Gd2SiO4Te (Pbcm): calculated and measured properties

Volume
- calculated, r2SCAN: 15.21 Å³/atom
- lab: 15.05 Å³/atom (153 K, diffraction)